TPSS predicts that a (11-20)-cut slab of PtK₂C₂ (~10 Å thick, indexed on the ordered crystal's axes, outermost K replaced by Cs) has a valence band maximum below the vacuum level of 1.7 eV. WC gives the (100) surface of ε-Ag3Sn (space group Pmmn) (9.8 Å film) an average DOS within approximately ±0.2 eV of the Fermi level of 0.258 states/eV per atom. r2SCAN+D3(BJ) gives a substitutional P impurity at the Se site (PSe) in trigonal Mo₂S₂SeTe (space group P3m1) (1 in every 4 substituted) an a-axis lattice constant of 3.295 Å, a lattice parameter c of 12.71 Å, an average bond length at the dopant site (3 nearest neighbors) of 2.437 Å and a change in cell volume per atom of -1.540 %. Experimentally, Al (fcc, Fm-3m) has a mean surface energy of 1.1 J/m². LDA predicts that a (111) slab of cubic Al (space group Fm-3m) (11.6 Å slab) has a specific surface energy of 1.0 J m⁻². PBEsol predicts that monoclinic Ga₂AlPtEu (space group C2) has a volume per atom of 19 Å³ per atom. PBE predicts that a substitutional Ga impurity at the Ge site (GaGe) in trigonal AlMoGe (space group P3₂12) (1 in every 9 substituted) (remark: doubtful: it includes the strain energy of another functional's geometry) has a substitutional energy of 0.2 eV. PBE+D3 predicts that Sn substituting for Tl in B2 MgTl (space group Pm-3m) (12.5% Sn) has an average DOS within approximately ±0.4 eV of the Fermi level of 0.433 states/eV per atom. optB88-vdW gives hexagonal RuMoN₂ (space group P6₃/mmc) an average DOS within approximately ±0.2 eV of the Fermi level of 0.733 states/eV per atom. r2SCAN gives orthorhombic Pt₂GeSi (space group Pmma) a volume per atom of 15 Å³ per atom. r2SCAN predicts that a neutral S vacancy defect (VS) in orthorhombic MgGeCS (space group Pmm2) (32-atom cell, chemical potentials of the pure elements) has a defect formation enthalpy ΔH_f of 2.9 eV. HSE06@PBE gives orthorhombic ZnCaSrN₂ (space group Cmcm) a calculated E_gap of 1.8 eV. PBE predicts that a substitutional Ta impurity at the Hf site (TaHf) in orthorhombic PtHfS₂Se₂ (space group Imm2) (1 in every 4 substituted) has a substitutional energy of 1.5 eV. PBE+D3(BJ) gives a neutral Mo vacancy defect (VMo) (site 3 of 3) in orthorhombic Mo₃WS₈ (space group Pmm2) (supercell size: 24 atoms) a mean outward displacement of first-shell atoms from the defect site of -0.006 Å and a maximum displacement of a host atom from its unrelaxed position of 0.050 Å. PBE+rVV10L gives a substitutional Nb impurity at the Mo site (NbMo) in β-MoSi₂ (space group P6₂22) (1 in every 9 substituted) (remark: doubtful: it includes the strain energy of another functional's geometry) a substitutional energy of -0.2 eV. PW91 predicts that rhombohedral InTiO₃ (space group R3c) has a calculated E_gap of 0.0 eV. PET-OMat-S (machine-learned potential) gives a (11-20) slab of hexagonal ZnGdSi (space group P-6m2) (8.2 Å slab) a specific surface energy of 1.3 J m⁻². PBE predicts that a (11-20) slab of rhombohedral InKS₂ (space group R-3m) (3.9 Å slab) has an electron affinity of 2.7 eV. LAK gives neutral Mo on the Hf site (MoHf) in hexagonal MoHfN₂ (space group P-6m2) (supercell size: 32 atoms) an average DOS within approximately ±0.4 eV of the Fermi level of 0.411 states/eV per atom. PBEsol predicts that monoclinic SnSiO₄ (space group Pc) has a Hill shear modulus of 14.00 GPa, a Hill-averaged Young's modulus of 31.08 GPa, a Voigt-Reuss-Hill Poisson ratio ν_VRH of 0.110, an aggregate compressional wave velocity V_P of 3.077 km s⁻¹ and a transverse acoustic velocity v_T in polycrystalline form of 2.037 km s⁻¹. Measurements on the (110) surface of Ag (Fm-3m) find a work function of 4.5 eV (single crystal, (110) face). PBEsol gives a (110) slab of cubic Ag (space group Fm-3m) (4.4 Å slab) an electron work function of 4.4 eV. rev-vdW-DF2 gives a sheet of PbSnO2 (space group P4mm) (3 layers) (remark: doubtful) a valence band maximum below the vacuum level of 2.2 eV. PET-OMat-S+D3(BJ) (machine-learned potential) predicts that ScInSe3 (space group P3m1) has a bulk modulus B_0 of 37 GPa. PBE gives a (001) slab of Th2S3-type Ti₂O₃ (space group Pnma) (16.4 Å slab) a specific surface energy of 1.8 J m⁻². In experiments on Nb2O5 (phase not stated), the ionisation energy is 7.79 eV. PBEsol gives a (010) slab of orthorhombic Nb₂O₅ (space group Pmmn) (19.3 Å slab) a valence band maximum below the vacuum level of 5.8 eV. LDA gives a (100) slab of tetragonal Ru₂SrAs₂ (space group I4/mmm) (8.3 Å slab) (remark: doubtful: it includes the strain energy of another functional's geometry) a specific surface energy of 1.7 J m⁻². LDA (VWN) gives a (110)-cut slab of SnAuNi₂ (t ≈ 9 Å, outermost Sn atoms replaced with Bi) a calculated E_gap of 0.0 eV. r2SCAN predicts that a neutral Sn vacancy defect (VSn) (site 2 of 2) in orthorhombic Sn₂Cu₃Au₃ (space group Amm2) (32-atom cell, chemical potentials of the pure elements) (remark: doubtful: it includes the strain energy of another functional's geometry) has a defect formation enthalpy ΔH_f of 0.1 eV. In the lab, bulk Cs2TeCl6 (Fm-3m) shows an optical gap of 3.15 eV (powder, 300 K, UV-vis absorption). HSE06 predicts that a (111) slab of vacancy-ordered double perovskite Cs₂TeCl₆ (18.7 Å slab) has a calculated E_gap of 3.6 eV. In experiments on bulk ZrO2 (phase not stated), the band gap is 5.8 eV (indirect). PBE predicts that a (001) slab of rutile-type ZrO₂ (space group P4₂/mnm) (6.5 Å slab) has a calculated E_gap of 3.9 eV. r2SCAN+D3(BJ) predicts that monoclinic Sb₄SeTe₅ (space group C2/m) has a volume per atom of 32 Å³ per atom. LDA predicts that a sheet of HfSeTe (space group P3m1) (2 layers) (remark: doubtful) has an electron work function of 5.0 eV. HSE06+D3(BJ) gives a substitutional Se impurity at the S site (SeS) in a sheet of SnS₂ (1 in every 24 substituted) an electron affinity of 5.0 eV.